{"formula": "Hf3Si3P8", "sg": "Imm2", "xc": "PBEsol", "N(E) within ~0.4 eV of EF [states/eV per atom]": 0.333}
{"formula": "WGeSi(010) slab", "sg": "Cm, No. 8", "case": "9.2 Å film", "xc": "r2SCAN", "electron work function [eV]": 4.38}
{"formula": "Cd4SSe3", "sg": "P3m1", "case": "neutral S vacancy, 32-atom cell", "xc": "HSE06@PBE", "computed maximum gap around the Fermi energy [eV]": 1.838, "computed gap between the highest occupied and lowest unoccupied levels [eV]": 1.838}
{"formula": "bulk Janus 3R-MoSSe", "case": "2D sheet, 1 layer", "xc": "HSE06", "remark": "doubtful", "electron affinity χ [eV]": 4.16}
{"formula": "TiTaNbAl9", "sg": "Cm", "xc": "PBEsol", "crystal density [g/cm3]": 5.005, "average nearest-neighbor distance ⟨dNN⟩ [Å]": 2.696, "unit-cell edge length a [Å]": 9.368, "b [Å]": 3.819, "cell parameter along the c axis [Å]": 11.47, "cell angle beta (conventional cell) [deg]": 114.1}
{"formula": "Bi5Sb3Te3Se3", "sg": "Cm, No. 8", "xc": "PBE", "mixing energy relative to Bi8Te3Se3 and Sb8Te3Se3 in the C2/m structure [meV atom⁻¹]": 14.28}
{"formula": "brucite MgH2O2", "sg": "P-3m1, No. 164", "xc": "SCAN", "hole effective mass (harmonic mean over directions) [m_0]": 1.329}
{"formula": "G-phase MnAl12(001) slab", "case": "11.1 Å film", "xc": "r2SCAN", "surface formation energy [J m⁻²]": 1.28}
{"formula": "CoFe2", "sg": "Cmmm", "xc": "LDA", "remark": "doubtful", "N(E) within ~0.2 eV of EF [states/eV per atom]": 0.568}
{"formula": "TiGaCl6", "sg": "R3", "case": "sheet, 2 layers", "xc": "rVV10", "electron affinity χ [eV]": 5.37}
{"formula": "Ni2GaAl", "sg": "Fm-3m, No. 225", "xc": "r2SCAN", "unit-cell edge length a [Å]": 5.735}
{"formula": "Ru", "case": "slab cut parallel to the (0001) plane, about 9 Å thick, with Rh for the outermost Ru", "xc": "PBE", "electron work function [eV]": 5.11}
{"formula": "HgZnSe2", "sg": "P3m1", "case": "(11-20) surface, 8.3 Å film", "xc": "PBEsol", "IP [eV]": 5.63}
{"formula": "HfWO4", "sg": "Pc, No. 7", "xc": "revTPSS", "remark": "doubtful: it includes the strain energy of another functional's geometry", "heat of formation [eV atom⁻¹]": -2.48}
{"formula": "rock-salt HfC", "case": "neutral C vacancy defect, 32-atom cell, C-rich", "xc": "r2SCAN", "E_form [eV]": 1.73}
{"formula": "Y2HfB6", "sg": "R-3m, No. 166", "xc": "r2SCAN", "isotropic aggregate VP [km s⁻¹]": 8.066, "transverse elastic wave velocity in the polycrystal [km s⁻¹]": 5.252, "elastic Debye temperature θD [K]": 763.5}
{"formula": "ZrTiS4", "sg": "P-3m1", "case": "neutral Zr vacancy, under +1% of biaxial strain in the (0001) plane, 24-atom cell, from the pure elements", "xc": "PET-OMat-S+D3(BJ) (machine-learned potential)", "E_form [eV]": 8.99}
{"formula": "O1-CoO2", "sg": "P-3m1", "case": "sheet, 2 layers", "xc": "LDA+U", "net magnetic moment μ [Bohr magnetons per atom]": 0.33}
{"formula": "InGa3Al2N6", "sg": "P3m1", "xc": "MACE-MPA-0 (machine-learned potential)", "Hill-averaged shear modulus GH [GPa]": 91.06, "VRH-averaged elastic modulus E [GPa]": 229.1, "elastic stiffness coefficient c11 [GPa]": 297.5, "elastic stiffness coefficient c12 [GPa]": 105.7, "elastic stiffness coefficient c13 [GPa]": 70.68, "elastic stiffness coefficient c33 [GPa]": 331.6}
{"formula": "Li5Cl3Br2", "sg": "R-3m, No. 166", "xc": "PBE", "hole effective mass (harmonic mean over directions) [m_0]": 0.836}
{"formula": "TiCd", "sg": "P4/nmm, No. 129", "xc": "PBEsol", "unit-cell edge length a [Å]": 2.864, "cell parameter along the c axis [Å]": 8.865, "lab value": "a = 2.904, c = 8.954 Å (X-ray powder photographs)"}
{"formula": "W5Ge4Si6", "sg": "P1, No. 1", "case": "neutral Ge vacancy defect (site 2 of 4), 30-atom cell, from the pure elements", "xc": "PBE", "remark": "doubtful: it includes the strain energy of another functional's geometry", "E_form [eV]": 1.30}
{"formula": "Cu(110) slab", "sg": "Fm-3m, No. 225", "case": "8.7 Å film", "xc": "PBE", "N(E) within ~0.2 eV of EF [states/eV per atom]": 0.283}
{"formula": "La3GdPt4Bi4", "sg": "P-43m, No. 215", "case": "Pt-site Zn, 1 in 8", "xc": "PBE", "remark": "doubtful", "substitutional energy [eV]": 2.12}
{"formula": "CsKBr2", "sg": "R-3m", "case": "(11-20) surface, 7.5 Å film", "xc": "PW91", "IP [eV]": 5.28}
{"formula": "GaAl2As3", "sg": "Imm2", "case": "(010) surface, 12.1 Å film", "xc": "PBEsol", "IP [eV]": 5.19}
{"formula": "YSc2Al3N6", "sg": "Cm", "xc": "MACE-MPA-0 (machine-learned potential)", "remark": "doubtful: the cell and its end members may not have kept one structure", "mixing energy relative to YSc5N6 and YAl5N6 in the C2/m structure [meV atom⁻¹]": 92.85}
{"formula": "Sc4InN5", "sg": "C2/m, No. 12", "xc": "PET-OMAD-S (machine-learned potential)", "heat of formation [eV atom⁻¹]": -1.63}
{"formula": "Sr2TiRuO6", "sg": "P4/mmm", "case": "neutral O vacancy (next to 2 Ti), 30-atom cell", "xc": "BLYP", "N(E) within ~0.4 eV of EF [states/eV per atom]": 0.327}
{"formula": "Pd3Cu", "sg": "I4/mmm, No. 139", "xc": "PBEsol", "computed Eg [eV]": 0.00}
{"formula": "ferroelectric LiTaO3(11-20) slab", "case": "5.2 Å film", "xc": "revPBE", "remark": "doubtful: it includes the strain energy of another functional's geometry", "surface formation energy [J m⁻²]": 0.87}
{"formula": "In6GaSb7", "sg": "R3m, No. 160", "xc": "LDA", "remark": "doubtful", "N(E) within ~0.4 eV of EF [states/eV per atom]": 0.060}